ZnSnAsSb (#160) (+2% [1-100] uniaxial strain) was studied in r2SCAN+SOC (remark: doubtful), where its density of states within about 0.2 eV of the Fermi level equals 0.025 states/eV per atom.

LaLuSc2O6 (P-3m1) (-0.5% biaxial strain in the (0001) plane) was studied in r2SCAN, where its strain normal to the (0001) plane equals 0.547 %.

Within PET-OMAD-S+D3(BJ) (machine-learned potential), W<sub>4</sub>S<sub>3</sub>Se<sub>4</sub>Te (#8) (remark: without LO-TO splitting) is found to have a top optical phonon of 406 cm-1.

Within PBE, CaMgNH (Imma) is found to have a theoretical band gap of 1.86 eV.

Within PBEsol, AuAgZn2 (Fm-3m) is found to have a lowest optical phonon at the zone centre (negative if imaginary) of 99.73 cm⁻¹.

zinc-blende CdS (F-43m) (at 8 GPa) was studied in PBE, where its volume equals 23.6 Å³/atom. Experimentally, CdS (F-43m) at ambient pressure has a volume of 24.81 Å³/atom (diffraction).

high quartz (silica) (biaxial ε<sub>∥</sub> = -1.5%, (10-10) plane) was studied in non-SCC DFTB (tight binding), where its energy relative to the unstrained cell equals 3.979 meV/atom and its mean in-plane stress, positive in tension equals -3.277 GPa.

GaB<sub>2</sub>N<sub>3</sub> (#44) was studied in PBEsol (remark: without LO-TO splitting), where its top optical phonon equals 951 cm-1.

K<sub>2</sub>Au<sub>2</sub>I<sub>3</sub>F<sub>3</sub> (#42) was studied in PBE, where its density equals 4.154 g/cm³, its mean distance to the nearest neighbour equals 2.373 Å, its lattice constant a equals 9.956 Å, its lattice constant b equals 11.31 Å, its lattice constant c equals 12.92 Å and its mean distance from the F site to its first shell of neighbours equals 2.079 Å.

Within SevenNet-l3i5 (machine-learned potential), Ba<sub>2</sub>RuNbO<sub>6</sub> (#225) (remark: without LO-TO splitting) is found to have a top optical phonon of 687 cm-1.

Within HSE06@PBE, Ta<sub>2</sub>O<sub>5</sub> (tantalum pentoxide) (#139) (under 10 GPa pressure) is found to have a theoretical smallest direct gap of 3.680 eV. Measurements on Ta2O5 (Amm2) at ambient pressure find a band gap of 4.0 eV (powder, diffuse reflectance).

Na2Cu2MoO6 (C2) was studied in r2SCAN+rVV10 (remark: doubtful), where its mean electron mass equals 4.44 m_e.